- cubic perovskite CaTiO3: HSE06+D3 E_f -3.3 eV/atom; vs experiment: CaTiO3 (perovskite, orthorhombic, Pnma): formation enthalpy -1661 kJ/mol, or -3.4423 eV/atom (298 K)
- ThCr2Si2-type LaPd2As2: r2SCAN+rVV10 E_f -1.0 eV/atom
- Er3Al5O12 garnet: SCAN E_f -3.6 eV/atom
- LiSrAlF6 [P-31c]: r2SCANh E_f -3.9 eV/atom
- zinc blende ZnTe: revPBE E_f -0.5 eV/atom; vs experiment: formation enthalpy -119.3 kJ/mol, or -0.6182 eV/atom (298 K)
- half-Heusler HoNiSb: LAK E_f -0.9 eV/atom
- LuNiC2 [Amm2]: r²SCAN E_f -0.4 eV/atom
- Bi2MnTe4 [R-3m]: BEEF-vdW E_f -0.2 eV/atom
- green phase BaY2CuO5: PBE E_f -2.7 eV/atom; vs experiment: formation enthalpy -2660 kJ/mol, or -3.063 eV/atom (orthorhombic Pnma, 298 K, dissolution calorimetry)
- triclinic KAg2SbS3 [P-1, no. 2]: rev-vdW-DF2 E_f -0.5 eV/atom
- tetragonal ThOTe [P4/nmm, no. 129]: HSE06, corrected for spin-orbit coupling (remark: it relaxed far from the starting structure) E_f -2.8 eV/atom
- orthorhombic LaRhO3 [Pnma, no. 62]: PBEsol E_f -2.2 eV/atom
- cementite (Fe3C) [Pnma, no. 62]: r²SCAN E_f 0.2 eV/atom; vs experiment: formation enthalpy 19 kJ/mol (powder, high-temperature reaction calorimetry)
- benitoite-type BaTiSi3O9: B3LYP E_f -3.2 eV/atom
- cubic LaTi2Al20 [Fd-3m, no. 227]: RPBE E_f -0.2 eV/atom
- cubic TiFe [Pm-3m, no. 221]: LAK E_f -0.1 eV/atom; vs experiment: formation enthalpy -45 kJ/mol (at 298 K, by solution calorimetry)